First-principles data

RPBE run on CuHf (space group Pm-3m) finished: volume = 17.4 Å³/atom
MACE-MPA-0 (machine-learned potential) run on trigonal WSiC2 (space group #156), biaxially strained by +0.75% in the (0001) plane finished: volume = 11.6 Å³/atom
DFT-PBEsol run on tetragonal ordered InTe0.5Se0.5 (space group #123) finished: volume = 25.1 Å³/atom
DFT (LDA) run on monoclinic ordered Sc0.75Al0.25N (space group #12), biaxially strained by -0.8% in the (001) plane finished: volume = 10.1 Å³/atom
PET-OMat-S (machine-learned potential) run on orthorhombic ordered Si1.5Ge0.5C (space group #44), biaxially strained by -4.5% in the (001) plane finished: volume = 12.6 Å³/atom
PET-OMat-S (machine-learned potential) run on orthorhombic GdPd (space group #63), ε_[010] = -1.5%, uniaxial finished: volume = 23.3 Å³/atom; vs measured: unstrained GdPd (Cmcm): volume = 22.41 Å³/atom (diffraction)
MACE-MPA-0 (machine-learned potential) run on tetragonal BaSrZrSnO6 (space group #84) finished: volume = 14.6 Å³/atom
DFT-PBE run on Föppl-structure lithium peroxide, ε_[11-20] = -0.8%, uniaxial finished: volume = 8.3 Å³/atom; vs measured: unstrained LiO (P63/mmc): volume = 8.37 Å³/atom (diffraction)
PBE+D3(BJ) run on monoclinic calcium bromide chloride (space group #10), biaxially strained by +1.2% in the (001) plane finished: volume = 29.9 Å³/atom
DFT-r2SCAN run on orthorhombic ordered Hf0.75Ti0.25O2 (space group #65) finished: volume = 10.3 Å³/atom
DFT-PBE run on tetragonal Fe5B2Si (space group #140) finished: volume = 9.9 Å³/atom
DFT-PBE run on monoclinic ordered Ga0.75Al0.25P0.75As0.25 (space group #8), biaxially strained by -1.5% in the (001) plane finished: volume = 21.1 Å³/atom
DFT-r2SCAN run on HfMoCN (space group P-6), at 8 GPa finished: volume = 11.5 Å³/atom
DFT (LDA) run on tetragonal Ti2SiO2 (space group #119) finished: volume = 15.0 Å³/atom
PET-MAD-S 1.6 (machine-learned potential) run on PbCaTi2O6 (space group R3m), -2% biaxial strain in the (0001) plane finished: volume = 11.7 Å³/atom
PET-MAD-S 1.6 (machine-learned potential) run on orthorhombic ordered Ga0.5Al0.5As (space group #46) finished: volume = 22.9 Å³/atom
SevenNet-0 (machine-learned potential) run on orthorhombic Ni5AuZn6 (space group #47), biaxially strained by +3% in the (100) plane (remark: doubtful: it relaxed to a cell whose proportions differ from the given one's by over 8%) finished: volume = 12.8 Å³/atom
DFT-PBE run on orthorhombic ordered Zr0.2Ti0.8N (space group #71), biaxially strained by -1% in the (001) plane finished: volume = 10.0 Å³/atom
PET-OMAD-S (machine-learned potential) run on hexagonal ordered Ta0.5Nb0.5P (space group #187), 4 GPa finished: volume = 15.2 Å³/atom
rev-vdW-DF2 run on orthorhombic ordered SnS0.5Se0.5 (space group #38) finished: volume = 25.5 Å³/atom
PET-OMat-S (machine-learned potential) run on trigonal HfTa5C6 (space group #164), ε_[0001] = -2.4%, uniaxial finished: volume = 11.3 Å³/atom
DFT-PBEsol run on trigonal Mo2IrCo (space group #156) finished: volume = 13.9 Å³/atom
DFT-PBEsol run on cubic Laves phase NaAu2 finished: volume = 19.8 Å³/atom; vs measured: volume = 20.16 Å³/atom (diffraction)
DFT-PBEsol run on cubic Ti3NiSi8 (space group #221) finished: volume = 16.1 Å³/atom
PET-MAD-S 1.6 (machine-learned potential) run on tetragonal ordered W0.5Mo0.5Se3 (space group #123) finished: volume = 29.3 Å³/atom
PET-OMat-S (machine-learned potential) run on Ruddlesden–Popper Sr4Ti3O10, ε_[100] = -0.8%, uniaxial finished: volume = 12.9 Å³/atom
PET-MAD-S 1.6 (machine-learned potential) run on hexagonal HfRuN2 (space group #187) finished: volume = 10.7 Å³/atom
MACE-MPA-0+D3(BJ) (machine-learned potential) run on rhombohedral scandium aluminate (space group #161), ε_[1-100] = +2%, uniaxial finished: volume = 9.9 Å³/atom; vs measured: unstrained ScAlO3 (Pnma): volume = 9.30 Å³/atom (293 K, diffraction)
DFT-PBEsol run on orthorhombic TiNb2CN2 (space group #44), ε_[001] = +0.75%, uniaxial finished: volume = 10.3 Å³/atom
Stillinger-Weber (force field) run on trigonal Cd3SeTe2 (space group #156) finished: volume = 31.8 Å³/atom
PBE+D3 run on rhombohedral Au4Ge3 (space group #166) (remark: doubtful: it relaxed to a cell whose proportions differ from the given one's by over 8%) finished: volume = 19.3 Å³/atom
PET-OMat-S (machine-learned potential) run on rhombohedral Sn2NP (space group #166) finished: volume = 17.9 Å³/atom